CdI2, Al substituting for Cd in a sheet, under +2.25% of biaxial strain in its plane, 25% Al
functional: DFT-PBEsol
vertical height h between the lowest and highest atoms: 3.316 Å
⟨dNN⟩ (dopant site, 6-fold coordination): 2.974 Å
relative variation of the area per atom: 0.000 %

ordered Mg0.5Zn0.5Al2O4 in No. 216
functional: DFT-PBEsol
remark: doubtful
harmonic average of the effective mass of holes over crystal directions: 1.066 m0

ordered Sc0.5Al0.5N in No. 123
functional: PET-OMAD-S (machine-learned potential)
formation energy from the elements: -1.57 eV atom⁻¹

1T-FeI2, isolated sheet, 3 layers
functional: DFT-r2SCAN
electron work function: 5.07 eV

Cs2PdPt2Se4 in Fmmm
functional: PET-OMat-S (machine-learned potential)
average volume per atom: 31.3 Å³ per atom

orthorhombic SnSe in No. 62, isolated sheet, 3 layers
functional: DFT (LDA)
theoretical energy band gap: 0.62 eV
measured: SnSe (alpha phase, Pnma): band gap = 1.4 eV (few layers, film, 6 layers, 4.2 K, scanning tunneling spectroscopy)

BIn3Sb2As2 in No. 38
functional: PET-OMAD-S (machine-learned potential)
formation energy from the elements: 0.14 eV atom⁻¹

AlSb in No. 156, point defect Pb_Al, 1 in 18
functional: DFT-PBEsol
remark: doubtful
M_tot per cell: 0.494 μB
largest local magnetic moment (spin contribution): 0.037 μB